- manganese silicon nitride [Pna2_1]: DFT (PBEsol) lattice constant a 5.166 Å, lattice constant b 6.340 Å, lattice constant c 5.080 Å, density 4.433 g/cm³, mean distance to the nearest neighbour 1.819 Å [lab value: a = 5.268, b = 6.513, c = 5.074 Å (293 K, powder XRD, on the paper's own axes), density = 4.22 g/cm³ (β-NaFeO2 type, directly measured, not X-ray)]
- PbSbAsO6 [P-31c], biaxial ε∥ = -1.2%, (0001) plane: DFT (PBEsol) lattice constant a 5.077 Å, lattice constant c 10.95 Å, density 6.793 g/cm³, mean distance to the nearest neighbour 1.948 Å, shortest distance from Sb to its first shell of neighbours 1.993 Å, longest distance from Sb to its first shell of neighbours 1.993 Å